{"compound": "Sc6GeTe4S", "space_group": "C2/m, #12", "method": "PBEsol", "enthalpy of formation [eV per atom]": -1.29}
{"compound": "ScPd2Ga4", "space_group": "R-3m", "method": "optPBE-vdW", "D(E) averaged from about 0.2 eV below to about 0.2 eV above EF [states/eV per atom]": 0.378}
{"compound": "V3S4Se2", "space_group": "P3m1, #156", "method": "rVV10", "magnetization M [μB/atom]": 0.29}
{"compound": "ZnCaSi", "space_group": "P-6m2, #187", "method": "r2SCAN", "elastic Debye temperature θD [K]": 417.2}
{"compound": "3R-niobium(IV) sulfide", "system": "at 4 GPa", "experimental value": "NbS2 (2H, P63/mmc) at ambient pressure: band gap 0 eV (a metal, no gap)", "method": "MN15-L", "theoretical Eg [eV]": 0.00}
{"compound": "FeGe2C6P6", "space_group": "P-31m, #162", "method": "rVV10", "remark": "doubtful", "Ge-site bond length averaged over the 6 nearest neighbours [Å]": 2.729}
{"compound": "Sc2Ti3N4", "space_group": "P-3m1", "method": "r2SCAN", "volume [Å3/atom]": 11.3}
{"compound": "Pb3STe2", "space_group": "P3m1, #156", "method": "MS1", "remark": "doubtful: it includes the strain energy of another functional's geometry", "enthalpy of formation [eV per atom]": -0.28}
{"compound": "Rh3Li2NaO6", "space_group": "R-3, #148", "method": "r2SCAN", "volume [Å3/atom]": 10.2}
{"compound": "B2 cobalt monoaluminide", "experimental value": "Debye temperature 630 K (calorimetric, adiabatic low-temperature calorimetry)", "method": "EAM (force field)", "speed of sound (longitudinal, polycrystalline) [km s⁻¹]": 5.613, "S-wave velocity of the polycrystalline material [km s⁻¹]": 2.358, "elastic Debye temperature θD [K]": 337.0}
{"compound": "Cr2OSBr2", "space_group": "Pmmn", "method": "LDA", "largest on-site spin moment [μ_B]": 3.267}
{"compound": "SnCuSb2", "space_group": "I-42d, #122", "system": "-1.5% biaxial strain in the (001) plane", "method": "HSE06", "D(E) averaged from about 0.2 eV below to about 0.2 eV above EF [states/eV per atom]": 0.440}
{"compound": "PbLa2I2", "space_group": "R-3m, #166", "method": "GW (G0W0 from r²SCAN)", "theoretical Eg [eV]": 0.60}
{"compound": "C14H10N2", "space_group": "P21/c, #14", "system": "at 2 GPa", "method": "r²SCAN+D3(BJ)", "remark": "doubtful: the cell may not be fully relaxed; without LO-TO splitting", "maximum zone-center phonon frequency (no LO-TO splitting) [cm^-1]": 3570}
{"compound": "SnCoTl2Te4", "space_group": "I-42m, #121", "method": "HSE06", "magnetization M [μB/atom]": 0.00}
{"compound": "Mo4ZrHfO16", "space_group": "Pm, #6", "system": "+1.6% biaxial strain in the (001) plane", "method": "r2SCAN", "lattice parameter a [Å]": 7.432, "lattice constant b [Å]": 5.985, "unit-cell edge length c [Å]": 9.072, "ρ_calc [g/cm^3]": 3.742, "mean nearest-neighbour (NN) spacing [Å]": 1.785, "shortest bond length from Mo to its first coordination sphere [Å]": 1.694}
{"compound": "ZnPbTe2", "space_group": "R3m, #160", "system": "+2% biaxial strain in the (0001) plane", "method": "PET-OMat-S+D3(BJ) (machine-learned potential)", "frequency of the lowest Γ-point optical mode (negative values denote imaginary frequencies) [cm^-1]": 22.65}
{"compound": "Mo6HfP4", "space_group": "P-6m2, #187", "system": "at 3 GPa", "method": "r2SCAN", "lattice parameter a [Å]": 7.558, "unit-cell edge length c [Å]": 3.238, "ρ_calc [g/cm^3]": 9.105, "mean nearest-neighbour (NN) spacing [Å]": 2.481, "shortest bond length from Mo to its first coordination sphere [Å]": 2.418, "longest Mo–X distance (X = first-shell neighbor) [Å]": 2.887}
{"compound": "Au3W", "space_group": "Pmmn, #59", "system": "+0.75% uniaxial strain along [010]", "method": "BLYP", "D(E) averaged from about 0.2 eV below to about 0.2 eV above EF [states/eV per atom]": 1.239, "elastic strain energy [meV per atom]": 0.347, "σ_uniaxial (tensile > 0) [GPa]": 0.796}
{"compound": "CoPt2TiGe2", "space_group": "P-6m2, #187", "system": "at 9 GPa", "method": "r2SCAN", "theoretical Eg [eV]": 0.00}
{"compound": "NbRb3O8", "space_group": "I-42m, #121", "method": "MACE-MPA-0 (machine-learned potential)", "volume [Å3/atom]": 17.7}
{"compound": "Fe7SnAl4", "space_group": "P-3m1", "method": "PBEsol+DMFT", "largest long-lived d-shell local moment in the paramagnetic state [μ_B]": 1.691, "largest unscreened (instantaneous) d-shell local moment [μ_B]": 2.281}
{"compound": "corundum-type divanadium trioxide", "system": "at 9 GPa", "experimental value": "V2O3 (R-3c) at ambient pressure: volume 9.88 Å³/atom (diffraction)", "method": "PBEsol", "remark": "doubtful", "volume [Å3/atom]": 9.1}
{"compound": "Ge3Sn2SeTe4", "space_group": "Imm2", "system": "+3% biaxial strain in the (001) plane", "method": "r2SCAN", "elastic strain energy [meV per atom]": 14.38, "mean in-plane normal stress in the tension-positive convention [GPa]": 2.587}